Crystal  Space group  Case  Theory  Result  experimental value
TiNbCGe  R3m  -  PET-MAD-S 1.6 (machine-learned potential)  shear modulus (Hill average) 77.32 GPa; Young's modulus (Hill average) 196.9 GPa; elastic constant C11 252.0 GPa; elastic constant C12 89.22 GPa; elastic constant C13 99.80 GPa; elastic constant C33 220.3 GPa  -
ScGaN2  P3m1  -  DFT (PBE)  shear modulus (Hill average) 58.28 GPa; Young's modulus (Hill average) 154.2 GPa; elastic constant C11 242.4 GPa; elastic constant C12 106.3 GPa; elastic constant C13 105.5 GPa  -
orthorhombic Ga2InAs2Sb  Imm2, orthorhombic  -  PET-OMat-S (machine-learned potential)  shear modulus (Hill average) 27.94 GPa; Young's modulus (Hill average) 70.53 GPa; Poisson's ratio (Hill average) 0.262; Vickers hardness (empirical estimate) 4.219 GPa; longitudinal speed of sound in a polycrystal 4.060 km/s; transverse speed of sound in a polycrystal 2.305 km/s  -
zincblende SiGe  -  at 4 GPa  DFT-LDA  shear modulus (Hill average) 61.47 GPa; Young's modulus (Hill average) 153.6 GPa; elastic constant C11 161.8 GPa; elastic constant C12 72.25 GPa; elastic constant C44 76.01 GPa  -
tetragonal AgAu  P4/mmm, tetragonal  -  EAM (force field)  shear modulus (Hill average) 34.49 GPa; Young's modulus (Hill average) 95.47 GPa; Poisson's ratio (Hill average) 0.384; longitudinal speed of sound in a polycrystal 3.481 km/s; transverse speed of sound in a polycrystal 1.511 km/s; elastic Debye temperature 198.6 K  -
AuSn  Pm-3m  -  MACE-MPA-0 (machine-learned potential)  shear modulus (Hill average) 2.52 GPa; Young's modulus (Hill average) 7.45 GPa; energy relative to the P63/mmc structure 123.7 meV/atom  AuSn (δ, P63/mmc): Young's modulus = 71 GPa (polycrystal, resonance)
Hf2SnSiO8  I-4m2  -  DFT (PBEsol)  shear modulus (Hill average) 68.60 GPa; Young's modulus (Hill average) 185.8 GPa; elastic constant C11 329.0 GPa; elastic constant C12 126.4 GPa; elastic constant C13 144.2 GPa  -
orthorhombic GeZr2O6  C222, orthorhombic  -  SevenNet-0 (machine-learned potential)  shear modulus (Hill average) 15.80 GPa; Young's modulus (Hill average) 44.35 GPa; Poisson's ratio (Hill average) 0.404; longitudinal speed of sound in a polycrystal 5.913 km/s; transverse speed of sound in a polycrystal 2.376 km/s; elastic Debye temperature 281.1 K  -
Au3Cu  Pm-3m  -  EAM (force field)  shear modulus (Hill average) 37.80 GPa; Young's modulus (Hill average) 105.0 GPa; elastic constant C11 185.5 GPa; elastic constant C12 143.3 GPa; elastic constant C44 55.83 GPa; Poisson's ratio (Hill average) 0.389  -
rhombohedral Al2PAs  R3m, rhombohedral  -  SevenNet-l3i5 (machine-learned potential)  shear modulus (Hill average) 35.63 GPa; Young's modulus (Hill average) 92.69 GPa; elastic constant C11 137.1 GPa; elastic constant C12 56.75 GPa; elastic constant C13 43.52 GPa; elastic constant C33 136.1 GPa  -
YSi2NbO8  I-4  -  SevenNet-l3i5 (machine-learned potential)  shear modulus (Hill average) 75.72 GPa; Young's modulus (Hill average) 202.7 GPa; elastic constant C11 352.1 GPa; elastic constant C12 172.6 GPa; elastic constant C13 144.9 GPa; elastic constant C33 275.1 GPa  -
zinc-blende GaN  F-43m  -  DFT (PBE)  shear modulus (Hill average) 102.5 GPa; Young's modulus (Hill average) 256.4 GPa; energy relative to the wurtzite structure 5.25 meV/atom; Poisson's ratio (Hill average) 0.251; Vickers hardness (empirical estimate) 15.47 GPa  Knoop hardness = 1830 kgf/mm² (zincblende); GaN (F-43m): Young's modulus = 293 GPa (film, Berkovich nanoindentation); GaN (P63mc): Poisson's ratio = 0.18 (single crystal, 298 K); GaN (hexagonal, P63mc): shear modulus = 121 GPa (Voigt average of measured single-crystal stiffnesses)